{"formula": "Hg2InSe3I", "sg": "P1", "xc": "r2SCAN+rVV10", "V/N [A^3/atom]": 30.7}
{"formula": "Ba4MgCd3", "sg": "Im-3m", "xc": "r²SCAN", "V/N [A^3/atom]": 38.9}
{"formula": "Sr2CaPN", "sg": "Ima2", "xc": "r²SCAN", "V/N [A^3/atom]": 24.1}
{"formula": "CdSeO3", "sg": "Pnma", "xc": "r²SCAN", "V/N [A^3/atom]": 13.6, "expt.": "volume 13.43 Å³/atom (298 K, diffraction)"}
{"formula": "CaGa2SiO6", "sg": "P2_1", "xc": "r²SCAN", "V/N [A^3/atom]": 13.9}
{"formula": "TlAgSe", "sg": "Pnma", "xc": "r²SCAN", "V/N [A^3/atom]": 24.8, "expt.": "volume 25.11 Å³/atom (diffraction)"}
{"formula": "NaH (sodium hydride)", "sg": "F-43m", "xc": "r²SCAN", "V/N [A^3/atom]": 17.5, "expt.": "NaH (Fm-3m): volume 14.53 Å³/atom (diffraction)"}
{"formula": "Li3PH2", "sg": "Pmc2_1", "xc": "r2SCAN+rVV10", "V/N [A^3/atom]": 10.7}
{"formula": "AlVO4 (aluminum vanadate)", "sg": "Cmm2", "xc": "r2SCAN+rVV10", "V/N [A^3/atom]": 9.3}
{"formula": "NaMgP", "sg": "Pnma", "xc": "r²SCAN", "V/N [A^3/atom]": 19.9}
{"formula": "BiCrO3 (bismuth chromite)", "sg": "R3c", "xc": "r²SCAN", "V/N [A^3/atom]": 11.9, "expt.": "BiCrO3 (C2/c): volume 11.77 Å³/atom (80 K, diffraction)"}
{"formula": "YTeBr", "sg": "P2_1/m", "xc": "r2SCAN+D4", "V/N [A^3/atom]": 35.8}